{"formula": "ZrHgS2", "sg": "R-3m, no. 166", "xc": "PET-MAD-S 1.6 (machine-learned potential)", "softest optical mode frequency at q = 0 (negative if unstable) [cm^-1]": 12.10}
{"formula": "Ru9Ir7", "sg": "P3m1, no. 156", "xc": "DFT-PBEsol", "formation energy per atom [eV/atom]": -0.01}
{"formula": "HfTiS2Se2", "sg": "C2/m", "case": "N substituting for S, 1 in 12", "xc": "PET-MAD-S 1.6+D3(BJ) (machine-learned potential)", "substitution energy [eV]": 1.03}
{"formula": "(110)-oriented Au2GaSb surface", "sg": "I-42d, no. 122", "case": "9.6 Å film", "xc": "DFT-PBEsol", "remark": "doubtful: the cell's symmetry or starting geometry may have kept it from a lower structure", "surface formation energy [J/m^2]": 0.53}
{"formula": "Zn4SiGe3O12", "sg": "P-1", "xc": "rigid-ion Morse (force field)", "average volume per atom [A^3/atom]": 9.1}
{"formula": "In2Ga2Al3Sb7", "sg": "P1, no. 1", "case": "neutral vacancy on the In sublattice (V_In) (site 1 of 2), 28-atom cell, from the pure elements", "xc": "DFT-PBEsol", "E_f [eV]": 2.27}
{"formula": "SrBi2O4", "sg": "C2/m, no. 12", "case": "As substitutional on O (As_O) (site 3 of 4), 1 in 16", "xc": "DFT-PBEsol", "total spin moment ms of the cell [μB]": 1, "maximum site-projected spin moment [μB]": 0.803}
{"formula": "(100)-oriented YRhAu2 surface", "sg": "I4/mmm, no. 139", "case": "6.0 Å film", "xc": "DFT (r2SCAN)", "surface formation energy [J/m^2]": 1.70}
{"formula": "MgTl2Cl4", "sg": "C2/m, no. 12", "case": "O substitutional on Cl (O_Cl) (2-fold site), 5% O", "xc": "hybrid DFT (HSE06)", "length of lattice vector a [Å]": 13.06, "cell parameter along the b axis [Å]": 3.836, "lattice parameter c [Å]": 8.427, "average bond length at the dopant site (2 nearest neighbors) [Å]": 2.035, "lattice volume change on a per-atom basis [%]": -1.885}
{"formula": "MnPd4Cu2Ni2", "sg": "Imm2, no. 44", "xc": "hybrid DFT (HSE06)", "computed band gap [eV]": 0.00}
{"formula": "CoPt2Rh12", "sg": "I4/m", "xc": "PET-OMat-S (machine-learned potential)", "formation energy per atom [eV/atom]": 0.00}
{"formula": "hexagonal ZrP", "xc": "SCAN", "density of states within about 0.4 eV of the Fermi energy [states/eV per atom]": 0.297}
{"formula": "MgMoF6", "sg": "P-31c, no. 163", "case": "vanadium substitutional on Mo, 1 in 6", "xc": "r2SCAN+rVV10", "total spin moment ms of the cell [μB]": 11}
{"formula": "Pd3In", "sg": "P6_3/mmc, no. 194", "lab value": "Pd3In (I4/mmm): formation enthalpy = -212.6 kJ/mol (powder, 320 K, liquid-tin solution calorimetry)", "xc": "OFR2", "remark": "doubtful: it includes the strain energy of another functional's geometry", "formation energy per atom [eV/atom]": -0.44}
{"formula": "Rh3Pt", "sg": "P6_3/mmc, no. 194", "case": "neutral vacancy on the Rh sublattice (V_Rh), 24-atom cell", "xc": "DFT (r2SCAN)", "density of states within about 0.4 eV of the Fermi energy [states/eV per atom]": 1.700}
{"formula": "Ti2InN", "sg": "P6_3/mmc, no. 194", "case": "Mg substitutional on Ti (Mg_Ti), 1 in 16", "xc": "DFT (r2SCAN)", "density of states within about 0.4 eV of the Fermi energy [states/eV per atom]": 0.492}
{"formula": "Pt3Se4", "sg": "R-3m, no. 166", "case": "neutral C in an interstitial position (C_i), 28-atom cell", "xc": "r2SCAN+rVV10", "largest atomic shift in the host crystal [Å]": 0.926}
{"formula": "Cr2Al3", "sg": "P4132", "xc": "DFT-PBEsol", "density of states within about 0.4 eV of the Fermi energy [states/eV per atom]": 0.796}
{"formula": "(001)-oriented SrCuO4 surface", "sg": "P-1, no. 2", "case": "6.1 Å film", "xc": "r2SCAN+D3(BJ)", "surface formation energy [J/m^2]": 0.79}
{"formula": "IrSnS4", "sg": "C2/m", "case": "sheet, 2 layers", "xc": "HSE12", "WF [eV]": 6.96}
{"formula": "Ge9Si", "sg": "I-4, no. 82", "xc": "HISS", "computed max. energy gap near EF [eV]": 1.246, "computed HOMO-LUMO energy gap ΔEHL [eV]": 1.246}
{"formula": "Bi2Se2Te", "sg": "Immm", "lab value": "Bi2Se2Te (alloy, R-3m): band gap = 0.25 eV (ARPES at 10-80 K)", "xc": "HSE12s", "computed lowest direct band-gap energy E_dir [eV]": 0.837}
{"formula": "(001)-oriented YMoN3 surface", "sg": "C2/c, no. 15", "case": "5.8 Å film", "xc": "HISS+SOC", "remark": "doubtful: it includes the strain energy of another functional's geometry", "surface formation energy [J/m^2]": 1.37}
{"formula": "Ir4CoAl5", "sg": "P4/mmm, no. 123", "case": "Cu substitutional on Co (Cu_Co), 1 in 4", "xc": "DFT (r2SCAN)", "density of states within about 0.4 eV of the Fermi energy [states/eV per atom]": 0.190, "degree of spin polarisation around EF [%]": 13.31, "total spin moment ms of the cell [μB]": 3.26, "maximum site-projected spin moment [μB]": 1.129}
{"formula": "(100)-oriented Sc5Al3 surface", "sg": "I4/mmm, no. 139", "case": "10.9 Å film", "xc": "rMS-RPBEl", "density of states within about 0.2 eV of the Fermi energy [states/eV per atom]": 1.109}
{"formula": "Ag2Al2STe3", "sg": "C2, no. 5", "case": "As substitutional on S (As_S), 1 in 4", "xc": "MACE-MPA-0+D3(BJ) (machine-learned potential)", "substitution energy [eV]": 1.76}
{"formula": "NiSe2", "sg": "P-3m1, no. 164", "case": "two-dimensional crystal, 3 layers", "xc": "r2SCAN+D3(BJ)", "cleavage energy [J/m^2]": 0.66}
{"formula": "HfTaGaC", "sg": "P-3m1", "case": "(11-20) surface, 7.9 Å film", "xc": "DFT-PBEsol", "WF [eV]": 3.52}
{"formula": "SrAu4CuGa2", "sg": "R-3m", "xc": "hybrid DFT (HSE06)", "remark": "doubtful: it includes the strain energy of another functional's geometry", "formation energy per atom [eV/atom]": -0.34}
{"formula": "Be3N2", "case": "(10-10) film, about 7 Å thick, with Zn for the outermost Be", "xc": "DFT (LDA)", "electron affinity (EA) [eV]": 2.97}
{"formula": "CsRbMnI6", "sg": "F-43m, no. 216", "xc": "PBEsol+DMFT", "long-time d-shell moment in the paramagnet (maximum over sites) [μB]": 3.768, "largest equal-time local magnetic moment of any d shell [μB]": 3.934}
{"formula": "RbScTl2I6", "sg": "R3, no. 146", "case": "Mg substitutional on Tl (Mg_Tl) (site 1 of 2), 1 in 6", "xc": "DFT (r2SCAN)", "total spin moment ms of the cell [μB]": 1, "maximum site-projected spin moment [μB]": 0.561}